Crystal & Symmetry & System & Method & Remark & Result & measured \\
\hline
BaZrSb2O8 & P-3m1 & - & PBEsol+D3(BJ) & - & atomic volume 17.4 Å³/atom & - \\
Ruddlesden-Popper Ba2ZrO4 & I4/mmm & -4.5% biaxial strain in the (001) plane, other dimensions held & r2SCAN & - & total energy per atom referenced to zero strain 72.22 meV per atom; mean in-plane stress σ_∥ (positive = tensile) -17.23 GPa & - \\
B2 ruthenium monoaluminide & No. 221 & +1% biaxial strain in the (110) plane & PBEsol & - & ρ(300 K) 6.9 uOhm cm & unstrained RuAl (Pm-3m): resistivity 14.3 μΩ cm (polycrystal, 300 K, van der Pauw) \\
Zr2GaP & No. 166 & - & HSE06 & - & theoretical band gap E_g 0.00 eV & - \\
AgPt2Si & No. 12 & on the lattice of RhPt2Si & HSE06 & - & theoretical band gap E_g 0.00 eV & - \\
ScPtPd2 & P4/mmm & at 15 GPa & HSE06 & - & atomic volume 14.6 Å³/atom & - \\
CaZrIr2 & P4/mmm & - & MS0 & doubtful & DOS within ~0.2 eV of E_F 0.389 states/eV per atom; mean Fermi speed 5.229 10⁵ m/s & - \\
Li4AuCl3 & No. 221 & - & r2SCAN & doubtful & electron effective mass m* 0.46 m_0 & - \\
RuSi & F-43m & - & LDA & - & E_form 0.41 eV atom⁻¹ & RuSi (phase not stated): formation enthalpy -84.098 kJ/mol \\
LuMo2Si2 & No. 139 & - & HSEsol & without LO-TO splitting & ω_max(Γ) 498 cm^-1 & - \\
ordered Mg0.8Zn0.2O & No. 166 & +1.6% biaxial strain in the (0001) plane & PBEsol & - & atomic volume 9.6 Å³/atom & - \\
BaSc2Ag3 & No. 123 & on the lattice of BaY2Ag3 & r2SCAN+SOC & - & DOS within ~0.2 eV of E_F 0.822 states/eV per atom & - \\